Calculated properties

Ag2Mn3(P2O7)2 in P-1
functional: r2SCAN+U
crystallographic density Dx: 4.42 g/cm³
decomposition energy (negative if stable): -4 meV atom⁻¹

WC-type ZrS in P-6m2
functional: r2SCAN
mean atomic volume: 18 Å³ per atom
lab value: ZrS (P4/nmm): volume 19.88 Å³/atom (diffraction)

intermetallic Mg₃Al in No. 194, (303̄1)-oriented surface
functional: r2SCAN
work function: 3.8 eV

intermetallic CaCoIn₅ in No. 123
functional: the RPA on formation and cohesion (on r2SCAN's orbitals)
remark: from fcc In
formation energy from exact exchange plus RPA correlation (EXX+RPA): -0.19 eV atom⁻¹

manganese tin oxide (MnSnO₄) in No. 65
functional: r2SCAN+U
mass loss as O₂ in the first decomposition step: 3.4 %

bismuth copper manganese oxide (BiCu₃Mn₄O₁₂) in No. 204
functional: r2SCAN
crystallographic density Dx: 6.99 g/cm³
decomposition energy (negative if stable): 18 meV atom⁻¹
atomisation energy per atom: 4.61 eV atom⁻¹
DOS at EF: 0.20 per eV per atom

cadmium gallium selenide (Cd₂Ga₂Se₅) in No. 4
functional: r2SCAN+rVV10
net magnetic moment μ: 0.0 Bohr magnetons per atom

intermetallic Fe₂Al₉ in No. 14
functional: r2SCAN
theoretical band gap Eg: 0.0 eV

TaNiB2 in Pnma
functional: r2SCAN
−ΔE_rxn for N₂ uptake: 4.15 eV per molecule
gravimetric N₂ uptake in the first step: 5.4 %

vanadium digermanide in No. 180, (112̄0)-oriented surface
functional: r2SCAN
work function: 4.2 eV

C36 Laves phase Zn₂Hf
functional: r2SCAN
modulus of rigidity (G): 75 GPa
Young's modulus: 187 GPa

sodium scandium chloride (Na₃ScCl₆) in No. 14
functional: diffusion Monte Carlo on cohesion (with LDA's fixed nodes)
DMC cohesive energy: 3.81 eV atom⁻¹

Mo3Mn3B8 in Pmm2, (110) surface
functional: r2SCAN
surface energy per unit area: 2.2 J/m²

lithium yttrium oxide (LiYO₂) in No. 129
functional: r2SCAN
net magnetic moment μ: 0.0 Bohr magnetons per atom

Rb₂TeS₄ in No. 12, (221̄)-oriented surface
functional: r2SCAN+rVV10
surface energy per unit area: 0.3 J/m²

Mg17Al12 in I-43m
functional: r2SCAN
K0: 55 GPa